Simulation summary

ScLiNa₂Cl₆ in R3, rhombohedral; DSH; calculated widest gap in the density of states around EF: 8.144 eV; calculated HOMO-LUMO gap: 8.144 eV
ZnNaRbS₂ in C2/c, monoclinic; DFT-HSE06; calculated widest gap in the density of states around EF: 3.409 eV; calculated HOMO-LUMO gap: 3.409 eV
Al₅In₂GeSb₆ in P1, triclinic, long dopant–dopant distance; DFT-HSE06 (remark: doubtful: the cells may differ in a second way, such as a distortion that only some of them made, so their differences needn't come from the stated change); calculated widest gap in the density of states around EF: 1.300 eV
Ga₇InP₈ in R3m, rhombohedral, sulfur incorporated on the phosphorus sublattice (site 3 of 8), sublattice concentration 1/24; DFT-HSE06; calculated widest gap in the density of states around EF: 1.656 eV; calculated HOMO-LUMO gap: 0.000 eV
SnCdO₂ in Pmm2, orthorhombic, neutral missing cadmium atom (site 1 of 2), supercell size: 24 atoms; HSE06+D3(BJ); calculated widest gap in the density of states around EF: 0.388 eV
Bi₄Ge₃O₁₂ (bismuth germanate) in I4̄3d, cubic, palladium incorporated on the germanium sublattice, sublattice concentration 1/6; DFT-HSE06 (remark: doubtful); calculated widest gap in the density of states around EF: 1.473 eV [experiment: undoped Bi4Ge3O12 (eulytite, I-43d): band gap 4.1 eV (298 K, approximate)]
AgC4NH3I in P-1, Ga substituting for C (site 3 of 4), 1 in 16; HSE06+D3(BJ) (remark: doubtful); calculated widest gap in the density of states around EF: 1.288 eV [experiment: undoped AgC4NH3I (P-1): optical gap 2.92 eV (powder, diffuse reflectance)]
GaIn₇S₈ in Pm, monoclinic, silicon incorporated on the indium sublattice (site 5 of 5), x_Si = 7.14%; DFT-HSE06; calculated widest gap in the density of states around EF: 1.921 eV; calculated HOMO-LUMO gap: 0.000 eV
Zn₃AsCl₃ in Pm, monoclinic; DFT-HSE06; calculated widest gap in the density of states around EF: 2.044 eV; calculated HOMO-LUMO gap: 2.044 eV
delafossite YCuO2 in R-3m, Mo substituting for Cu, 1 in 13; PBE0-1/3; calculated widest gap in the density of states around EF: 3.382 eV; calculated HOMO-LUMO gap: 3.382 eV; cell spin magnetic moment: 5 μB; largest local magnetic moment (spin contribution): 3.561 μB [experiment: undoped YCuO2 (phase not stated): optical gap 3.5 eV]
TlSr₂NaCl₆ in R3, rhombohedral, indium incorporated on the thallium sublattice, sublattice concentration 1/4; r²SCAN+rVV10; calculated widest gap in the density of states around EF: 3.957 eV; calculated HOMO-LUMO gap: 3.957 eV
GaAgSe₂O₈ in C2/m, monoclinic; DFT (LDA); calculated widest gap in the density of states around EF: 1.180 eV; calculated HOMO-LUMO gap: 1.180 eV
BaSi2-type barium digermanide, silicon incorporated on the germanium sublattice (site 1 of 3), sublattice concentration 1/32; DFT-HSE06; calculated widest gap in the density of states around EF: 1.111 eV; calculated HOMO-LUMO gap: 1.111 eV [experiment: undoped BaGe2 (orthorhombic, Pnma): band gap 1.0 eV]
Na₂SO₃ (sodium sulfite) in P3̄, trigonal, fluorine incorporated on the oxygen sublattice, sublattice concentration 1/18; HISS; calculated widest gap in the density of states around EF: 3.493 eV; calculated HOMO-LUMO gap: 3.493 eV; cell spin magnetic moment: 1 μB; largest local magnetic moment (spin contribution): 0.205 μB
Zn₂HgCdTe₄ in Amm2, orthorhombic; MS1; calculated widest gap in the density of states around EF: 0.442 eV; calculated HOMO-LUMO gap: 0.442 eV
WZrBaN₄ in P2₁/m, monoclinic, neutral tungsten-on-zirconium antisite, supercell size: 28 atoms; DFT-HSE06; calculated widest gap in the density of states around EF: 1.627 eV; calculated HOMO-LUMO gap: 1.144 eV
Co₂TeO₃Cl₂, two-dimensional crystal; DFT-r2SCAN; calculated widest gap in the density of states around EF: 0.795 eV; calculated HOMO-LUMO gap: 0.795 eV
SnSi₅ in P1, triclinic, gallium incorporated on the silicon sublattice (site 8 of 10), sublattice concentration 1/30; DFT-HSE06 (remark: doubtful: the k-mesh, or the interpolation on it, may be too coarse); calculated widest gap in the density of states around EF: 0.623 eV
AuYO₂ in P6₃/mmc, hexagonal, aluminum incorporated on the yttrium sublattice, sublattice concentration 1/8; HSE06@PBE; calculated widest gap in the density of states around EF: 2.719 eV; calculated HOMO-LUMO gap: 2.719 eV
Ta₂BaAs₂O₁₁ in R3̄m, rhombohedral, germanium incorporated on the arsenic sublattice, x_Ge = 12.5%; sX-LDA (remark: doubtful); calculated widest gap in the density of states around EF: 2.232 eV; calculated HOMO-LUMO gap: 2.232 eV
beta-gallium(III) selenide in Cc, monoclinic, titanium incorporated on the gallium sublattice (site 2 of 2), sublattice concentration 1/12; DFT-r2SCAN; calculated widest gap in the density of states around EF: 0.666 eV; calculated HOMO-LUMO gap: 0.599 eV [experiment: undoped Ga2Se3 (β, Cc): band gap 1.98 eV (300 K, electrical)]
Hg₄CdMg₂Te₇ in Cm, monoclinic; WC; calculated widest gap in the density of states around EF: 0.277 eV; calculated HOMO-LUMO gap: 0.277 eV
Al₃Ga₅Te₃Se₅ in P3m1, trigonal, indium incorporated on the gallium sublattice (site 4 of 5), sublattice concentration 1/15; TASK; calculated widest gap in the density of states around EF: 1.291 eV; calculated HOMO-LUMO gap: 1.291 eV
GdSeO₃Cl in Pnma, orthorhombic; r²SCANh; calculated widest gap in the density of states around EF: 5.825 eV; calculated HOMO-LUMO gap: 5.825 eV; largest local magnetic moment (spin contribution): 6.931 μB
SnCuScS₃ in Cmc2₁, orthorhombic; r²SCAN+D3(BJ)-ATM+SOC; calculated widest gap in the density of states around EF: 1.304 eV; calculated HOMO-LUMO gap: 1.304 eV
Y5Ru2O12 in C2/m; HISS; calculated widest gap in the density of states around EF: 2.330 eV; calculated HOMO-LUMO gap: 2.330 eV; largest local magnetic moment (spin contribution): 1.625 μB
SnFBr in P2₁/m, monoclinic; vdW-DF2; calculated widest gap in the density of states around EF: 2.416 eV; calculated HOMO-LUMO gap: 2.416 eV
AgAlTe2 in I-42d, Fe substituting for Al, 25% Fe; r²SCAN+rVV10 (remark: doubtful); calculated widest gap in the density of states around EF: 0.537 eV [experiment: undoped AgAlTe2 (I-42d): band gap 2.27 eV (300 K, room-temperature measurement quoted from Tell et al.)]
PbCdSn2Te4 in P-1, Sb substituting for Sn, 1 in 8; DFT-HSE06 (remark: doubtful: the cells may differ in a second way, such as a distortion that only some of them made, so their differences needn't come from the stated change); calculated widest gap in the density of states around EF: 0.304 eV
VCuK₂S₄ in Fddd, orthorhombic, arsenic incorporated on the sulfur sublattice, sublattice concentration 1/16; DFT-PBEsol (remark: doubtful); calculated widest gap in the density of states around EF: 0.644 eV
RhLiKF₆ in P312, trigonal; DFT-HSE06 (remark: doubtful); calculated widest gap in the density of states around EF: 2.268 eV
rock-salt potassium bromide in Fm3̄m, cubic; OFR2; calculated widest gap in the density of states around EF: 4.710 eV; calculated HOMO-LUMO gap: 4.710 eV [experiment: band gap 7.5 eV]